formula, space group, case, method, remark, result, measured
BaMo2O8Pb, "I-4, #82", -, DFT-PBEsol, -, B0 69 GPa, -
rutile stannic oxide, -, -1.6% biaxial strain in the (001) plane, HSE06@PBE, -, calculated VBM–CBM gap 2.87 eV, SnO2 (P42/mnm): band gap 3.5 eV (n-type electrode)
wurtzite boron phosphide, -, -, DFT-PBEsol, -, harmonic average of the effective mass of holes over crystal directions 0.363 m₀; shear modulus (VRH average) 163.7 GPa; E_VRH 371.8 GPa; second-order elastic constant C11 412.7 GPa; second-order elastic constant C12 63.25 GPa, "BP (F-43m): shear modulus 136 GPa, Young's modulus 362 GPa (polycrystal, nanoindentation)"
As2K4Zn, "R-3m, #166", +1% biaxial strain in the (0001) plane, DFT-PBEsol, -, volume 36.2 Å3/atom, "unstrained As2K4Zn (R-3m): volume 36.67 Å³/atom (293 K, diffraction)"
δ′-NbN, P63/mmc, -, DFT (LDA), -, density of states within about 0.2 eV of the Fermi energy 0.208 states/eV per atom; mean carrier speed at the Fermi energy 4.648 10⁵ m/s, -
rutile ruthenium(IV) oxide, -, -, LAK, -, density of states within about 0.2 eV of the Fermi energy 0.450 states/eV per atom, -
TaP, I41md, -, DFT-PBEsol, -, volume 15.5 Å3/atom, -
CdHgS2, "P-4m2, #115", -, DFT (LDA), -, volume 24.2 Å3/atom, -
α-AlF3, R-3c, -3% biaxial strain in the (0001) plane, BLYP, -, E_strain 4.227 meV atom⁻¹; average in-plane stress (σxx + σyy)/2 (tensile > 0) -1.821 GPa, -
xenotime-type lutetium arsenate, -, -, PET-OMAD-S (machine-learned potential), -, second-order elastic constant C44 46.04 GPa; VRH Poisson's ratio 0.298; aggregate compressional wave velocity VP 5.368 km s⁻¹; transverse elastic wave velocity in the polycrystal 2.882 km s⁻¹; Debye temperature from elastic constants 406.9 K, -
CdI2, R-3m, -, PBE+D3(BJ), -, calculated minimum direct band gap 2.128 eV, "CdI2 (P63mc): smallest direct gap 3.8 eV (at an unstated temperature, by optical reflectivity, on a single crystal)"
Al2N3Sc, "P3m1, #156", +1% uniaxial strain along [0001], DFT-PBEsol, -, electron effective mass 1.12 m₀, -
antifluorite Rb2S, Fm-3m, +0.75% uniaxial strain along [001], DFT-r2SCAN, -, calculated VBM–CBM gap 2.35 eV, -
AlCuPt, "P3m1, #156", -, DFT-r2SCAN, -, density of states within about 0.2 eV of the Fermi energy 0.418 states/eV per atom; mean carrier speed at the Fermi energy 7.408 10⁵ m/s; shear modulus (VRH average) 57.58 GPa; E_VRH 154.9 GPa; second-order elastic constant C11 233.9 GPa; second-order elastic constant C12 125.5 GPa, -
kotulskite (palladium monotelluride), "P6_3/mmc, #194", -, DFT-PBEsol, -, volume 21.0 Å3/atom, volume 21.17 Å³/atom (diffraction)
CuRuTi2, "P4mm, #99", -, DFT-PBEsol, -, second-order elastic constant C33 245.6 GPa; second-order elastic constant C44 82.49 GPa; polarization-averaged intraband plasma energy 4.078 eV; ab-plane unscreened plasma frequency 3.911 eV; unscreened plasma frequency along c 4.393 eV; direction-averaged resistivity scaling figure of merit (ρ0λ) 9.761 10⁻¹⁶ Ω m², -
GaAl2SbP2, P3m1, -, DFT-PBEsol, -, E_f -0.30 eV atom⁻¹, -
Si4VW, "Cmmm, #65", -, DFT-PBEsol, -, volume 13.0 Å3/atom, -
AlCNbW, "P-6m2, #187", -, SevenNet-l3i5 (machine-learned potential), -, shear modulus (VRH average) 67.26 GPa; E_VRH 178.4 GPa; second-order elastic constant C11 242.3 GPa; second-order elastic constant C12 115.6 GPa; second-order elastic constant C13 135.4 GPa; second-order elastic constant C33 296.4 GPa, -
hcp titanium, -, -, RPBE, -, volume 17.9 Å3/atom, volume 17.64 Å³/atom (diffraction)
AgPZn, "F-43m, #216", -, DFT-r2SCAN, -, "volumetric mass density 6.402 g/cm^3; mean nearest-neighbor separation 2.581 Å; a 5.962 Å; ⟨dNN⟩ (Ag site, 4-fold coordination) 2.581 Å", -
hcp magnesium metal, -, -, PET-OMAD-S (machine-learned potential), without LO-TO splitting, highest Γ-point phonon frequency 251 1/cm, "highest zone-centre phonon 241 cm⁻¹ (hcp, 290 K, Γ3+ mode, from force-constant fit to measured phonon data)"
GaN2Sc, "R-3m, #166", on the lattice of GaAlN2, DFT-PBEsol, -, second-order elastic constant C33 676.1 GPa; second-order elastic constant C44 209.2 GPa; VRH Poisson's ratio 0.277; aggregate compressional wave velocity VP 10.13 km s⁻¹; transverse elastic wave velocity in the polycrystal 5.625 km s⁻¹; Debye temperature from elastic constants 901.9 K, -
zinc-blende ZnS, "F-43m, #216", +1% uniaxial strain along [110], PBE+D3, -, volume 19.4 Å3/atom, unstrained ZnS (F-43m): volume 19.78 Å³/atom (diffraction)